{"compound": "tetragonal manganese gallium selenide (MnGa₂Se₄)", "space_group": "No. 82", "method": "r²SCAN", "volume [Å³/atom]": 25.2, "lab value": "volume 24.76 Å³/atom (diffraction)"}
{"compound": "triclinic Ba₄Bi₄O₁₁", "space_group": "No. 2", "method": "r²SCAN", "volume [Å³/atom]": 17.6}
{"compound": "cubic perovskite barium zirconium sulfide", "method": "r²SCAN+rVV10", "volume [Å³/atom]": 25.2}
{"compound": "cubic ZrMnRu₂", "space_group": "No. 225", "method": "r²SCAN", "volume [Å³/atom]": 15.5}
{"compound": "NaYSi2O4(OH)4", "space_group": "P21", "method": "r²SCAN+rVV10", "volume [Å³/atom]": 9.4}
{"compound": "HPOF2", "space_group": "Pnma", "method": "r²SCAN+rVV10", "volume [Å³/atom]": 12.1}
{"compound": "tetragonal MgZr₂Tl", "space_group": "No. 123", "method": "r²SCAN", "volume [Å³/atom]": 21.9}
{"compound": "orthorhombic lanthanum rhodate", "method": "r²SCAN+rVV10", "volume [Å³/atom]": 12.4, "lab value": "volume 12.43 Å³/atom (294 K, diffraction)"}
{"compound": "cubic Ir₂VGa", "space_group": "No. 225", "method": "r²SCAN", "volume [Å³/atom]": 14.0}
{"compound": "monoclinic Cs₂RbLiS₂", "space_group": "No. 11", "method": "r²SCAN", "volume [Å³/atom]": 33.8}
{"compound": "monoclinic Cd₂(CN₂)F₂", "space_group": "No. 10", "method": "r²SCAN", "volume [Å³/atom]": 14.8}
{"compound": "orthorhombic EuRh₅H₂", "space_group": "No. 65", "method": "r²SCAN", "volume [Å³/atom]": 13.3}